First-principles data

Task: estimate the DFT-HSE06 result for Cs6PdSb2 (space group R-3m, no. 166).
Answer: theoretical E_gap 0.38 eV

Q: What does DFT-HSE06 give for Sr2NiMoO6 (space group Fm-3m)?
A: The theoretical E_gap is 3.60 eV.
When Sr2NiMoO6 (I4/m) is measured, the band gap is 2.1 eV (nanostructure, optical absorption).

Task: estimate the DFT-HSE06 result for Li2CePrO2Se2 (space group P4mm, no. 99) (remark: 4f levels left out).
Answer: theoretical E_gap 2.77 eV

Task: estimate the r2SCAN+U result for Rb3Ce(PO4)2 (space group P-3m1, no. 164).
Answer: theoretical E_gap 2.22 eV

Q: What does DFT-r2SCAN give for La3SnGe (space group Fmmm, no. 69)?
A: The theoretical E_gap is 0.00 eV.

Task: estimate the DFT-r2SCAN result for Rb2Ti3O7 (space group P21/m).
Answer: theoretical E_gap 3.45 eV

Q: What does DFT-HSE06 give for Co2AuSe4 (space group Fd-3m)?
A: The theoretical E_gap is 0.00 eV.

Task: estimate the DFT-HSE06 result for Ni3Zn2Ge (space group Cmmm).
Answer: theoretical E_gap 0.00 eV

Q: What does DFT-HSE06 give for Rb2Zn3AcF12 (space group R-3m, no. 166)?
A: The theoretical E_gap is 0.00 eV.

Q: What does DFT-r2SCAN give for CePdGa5 (space group P4/mmm)?
A: The theoretical E_gap is 0.00 eV.

Task: estimate the DFT-HSE06 result for Na2NpPuN4 (space group P2/m, no. 10).
Answer: theoretical E_gap 1.28 eV

Task: estimate the DFT-r2SCAN result for SrIrAl4 (space group Cmcm).
Answer: theoretical E_gap 0.00 eV

Task: estimate the DFT-HSE06 result for Na2U2SnSe6 (space group C2/m, no. 12).
Answer: theoretical E_gap 1.74 eV

Q: What does DFT-HSE06 give for ScPuF6 (space group Fm-3m, no. 225)?
A: The theoretical E_gap is 4.00 eV.

Q: What does DFT-HSE06 give for Ag3(PF6)Cl2 (space group C2/m, no. 12)?
A: The theoretical E_gap is 3.64 eV.

Task: estimate the r2SCAN+U result for LiY2MoO6 (space group P21/c, no. 14).
Answer: theoretical E_gap 1.39 eV